CaHF (space group Pmc21, No. 26) by HSE06 => calculated E_gap 5.77 eV
Sb2SeTe2 (space group P2/m, No. 10) by HSE12 => calculated E_gap 0.60 eV [lab value: Sb2SeTe2 (R-3m): band gap 0.34 eV (296 K, optical transmission)]